Q: What does r²SCAN give for the (120) surface of SrMg2Ga2N4 (P4/m) (remark: may be polar)?
A: The surface formation energy is 1.41 J/m^2.

Q: What does optB86b-vdW give for Ca₇LaN₃ (#156)?
A: The magnetization M is 0.00 Bohr magnetons per atom.

Q: What does r2SCAN, Reuss's bound at 300 K give for titanium tin carbide MAX phase?
A: The r2SCAN-calculated K_Reuss at 300 K is 138.6 GPa.
Experimentally, it has a bulk modulus of 152 GPa (MAX phase).

Task: estimate the r2SCAN+rVV10 result for Sr2SbBr (R-3m).
Answer: atomic volume 36.1 Å³ per atom

Task: estimate the r²SCAN result for magnesium orthogermanate (Mg₂GeO₄) (#62) (remark: without LO-TO splitting).
Answer: highest Γ-point phonon frequency 802 cm^-1
When Mg2GeO4 (Fd-3m) is measured, the highest zone-centre phonon is 777 cm⁻¹ (powder, Raman).

Q: What does HSE06 with independent particles, at long wavelengths give for MgHg₂CdSe₄ (#121)?
A: The static-limit birefringence Δn(0) at the HSE06 independent-particle level is 0.020 and the static refractive index (HSE06, independent-particle approximation) is 2.55.

Task: estimate the r²SCAN result for Mo₄FeB₃ (#140).
Answer: shear modulus 162 GPa and E 411 GPa

Task: estimate the r²SCAN result for BaPdSb₂ (#63).
Answer: atomic volume 28.5 Å³ per atom

Task: estimate the r2SCAN+rVV10 result for La₂Sc₂O (#123).
Answer: bulk modulus K 63 GPa

Q: What does r2SCAN+DMFT at 600 K with a fixed double counting, paramagnetic, with an assumed rate for phonons give for FeCo₄Ga (#156) (double counting: fixed, bands: r2scan, kelvin: 600)?
A: The electrical resistivity at 600 K from dynamical mean-field theory is 127 μΩ·cm and the thermopower at 600 K from DMFT is 2 uV/K.

Q: What does Boltzmann equation in the hybrid HSE06 give for spinel cadmium indium sulfide (temperature: 300)?
A: The average κL at 300 K (HSE06, BTE) is 5.80 W/(m K), the lowest principal lattice thermal conductivity (LTC) at 300 K from an HSE06 phonon BTE calculation is 5.80 W/(m K), the highest-to-lowest directional ratio of lattice thermal conductivity κl at 300 K obtained by solving the BTE with HSE06 is 1.00, the mean frequency-normalised phonon linewidth at 300 K from HSE06 Boltzmann transport is 2.59 % and the coherence fraction κC/κL at 300 K (HSE06, BTE) is 5.98 %.

Q: What does DD-r2SCANH with spin-orbit coupling give for Zn₄TeSe₃ (#31)?
A: The Eg^dir − Eg (DD-r2SCANH) is 0.00 eV.